MnFeNi (I4mm) by PBE (remark: not the ground state; doubtful: the run may have ended in a false, metastable or unconverged electronic or spin state) -> ΔH_f 0.07 eV per atom
Co2Cu2AlIn (P3m1), 1 + 1 superlattice by PBEsol -> D(E) averaged from about 0.4 eV below to about 0.4 eV above E_F 0.920 states/eV per atom, spin polarisation of the electronic states near the Fermi level -54.15 %, maximum local spin moment 1.506 μB
AgNiPdSn (P4/mmm, #123), 2 + 2 superlattice by PBEsol -> volumetric mass density 10.69 g/cm^3, average nearest-neighbor distance 2.687 angstrom, a 4.334 angstrom, cell parameter along the c axis 12.95 angstrom, mean Ni–neighbor distance (8 nearest neighbors) 2.639 angstrom, mean Pd–neighbor distance (8 nearest neighbors) 2.774 angstrom
Cs2V2I3Br3 (P-3m1), 2 + 2 superlattice by PET-OMat-S+D3(BJ) (machine-learned potential) (remark: not the ground state) -> atomic volume 35.2 Å³ per atom
CrNi3 (Pmmn, #59) by r2SCAN (remark: not the ground state) -> net spin moment 0.52 μB/atom
LiSbSe2 (Pmmn, #59) by r2SCAN -> atomic volume 23.4 Å³ per atom
SeSnTe, two-dimensional structure by PBE+D3(BJ) -> D(E) averaged from about 0.2 eV below to about 0.2 eV above E_F 0.402 states/eV per atom
bcc molybdenum by PBEsol -> a 3.130 angstrom, volumetric mass density 10.39 g/cm^3, average nearest-neighbor distance 2.711 angstrom, mean Mo–neighbor distance (8 nearest neighbors) 2.711 angstrom; vs experiment: a = 3.147 Å (bcc, powder, 298 K, filings annealed 1000 C for 3 h), density 10.22 g/cm³ (at STP)
rock-salt CsCl (Fm-3m) by HSE06 -> calculated band-gap energy 6.25 eV; vs experiment: CsCl (Pm-3m): band gap 8.3 eV
KSnSb (P63mc) by r2SCAN -> bulk modulus K 24 GPa
Ag2Na2SeTe (P4/nmm, #129), 2 + 2 superlattice by LDA -> calculated band-gap energy 0.00 eV
AlAsCoCu (Pmn2_1, #31) by PBE -> ΔH_f -0.18 eV per atom
molybdenum ditelluride, two-dimensional structure, two layers, turned 180°, Te over Te by vdW-DF-cx -> IP 5.00 eV
GaInSeTe, two-dimensional structure, two layers, parallel, Se over a hollow by PBE0@PBE -> calculated smallest direct gap 1.445 eV
Cu2MnSnSe2S2 (P-421m), 2 + 2 superlattice by PET-OMat-S (machine-learned potential) -> atomic volume 22.3 Å³ per atom
FeNiSn2Ti2 (P-4m2, #115), 1 + 1 superlattice by PBE -> D(E) averaged from about 0.4 eV below to about 0.4 eV above E_F 0.821 states/eV per atom, spin polarisation of the electronic states near the Fermi level -35.39 %, maximum local spin moment 1.480 μB
C3HfSi2 (P6_3mc, #186) by r2SCAN -> calculated band-gap energy 1.26 eV
CrN2Ti (P4/mmm, #123), 1 + 1 superlattice by MACE-MPA-0 (machine-learned potential) -> ΔH_f -1.08 eV per atom
H8Hf2SnZr (R-3m, #166), 1 + 1 superlattice by r2SCAN -> ΔH_f -0.26 eV per atom
GeO4PbZn2 (P4mm, #99), 2 + 2 superlattice by rev-vdW-DF2 -> electron effective mass 0.65 m_0
ideal β-cristobalite germanium dioxide by r2SCAN (remark: doubtful) -> directionally averaged hole effective mass (harmonic mean) 1.953 m_0
wurtzite gallium phosphide by GFN1-xTB (tight binding) -> atomic volume 22.5 Å³ per atom; vs experiment: GaP (F-43m): volume 20.24 Å³/atom (diffraction)
ordered Zn0.5Cd0.5Te (P3m1, #156), 4 + 4 superlattice by PBE -> volumetric mass density 5.470 g/cm^3, average nearest-neighbor distance 2.749 angstrom, a 4.510 angstrom, cell parameter along the c axis 29.85 angstrom, mean Zn–neighbor distance (4 nearest neighbors) 2.723 angstrom, mean Cd–neighbor distance (4 nearest neighbors) 2.829 angstrom
ordered Ba0.5Sr0.5O2 (P4/mmm, #123), 1 + 1 superlattice by HSE06@PBE -> calculated band-gap energy 4.27 eV
Gd2LaO6Y (P3m1, #156), 1 + 1 superlattice by SevenNet-l3i5 (machine-learned potential) -> bulk modulus K 127 GPa
S3SiZn (Cc, #9) by PET-OMAD-S+D3(BJ) (machine-learned potential) -> ΔH_f -0.76 eV per atom
F2NbS (P4/mmm, #123) by PET-MAD-S 1.6 (machine-learned potential) -> isotropic shear modulus μ (Hill approximation) 42.18 GPa, modulus of elasticity (Hill average) 111.6 GPa, elastic stiffness coefficient c11 246.5 GPa, elastic stiffness coefficient c12 24.56 GPa, elastic stiffness coefficient c13 18.16 GPa, elastic stiffness coefficient c33 339.3 GPa
Co2NiSi2Ti (Pmc2_1, #26), 1 + 1 superlattice by PBEsol -> volumetric mass density 6.577 g/cm^3, average nearest-neighbor distance 2.288 angstrom, a 3.569 angstrom, lattice constant b 6.717 angstrom, cell parameter along the c axis 5.910 angstrom, mean Ti–neighbor distance (16 nearest neighbors) 2.797 angstrom
silicon carbide (P-6m2, #187) by LDA -> electron effective mass 0.35 m_0; vs experiment: SiC (alpha, wurtzite, P63mc): electron mass 0.6 m_e (300 K)
Li2VSe2 (Fmm2) by SevenNet-l3i5 (machine-learned potential) -> atomic volume 20.6 Å³ per atom
molybdenum diselenide, two-dimensional structure, two layers, turned 180°, Se over Se by PBE -> IP 5.33 eV
MoSe2Te2W (P3m1, #156) by rev-vdW-DF2 -> a 3.418 angstrom, cell parameter along the c axis 13.53 angstrom, volumetric mass density 8.405 g/cm^3, average nearest-neighbor distance 2.613 angstrom, mean Se–neighbor distance (3 nearest neighbors) 2.557 angstrom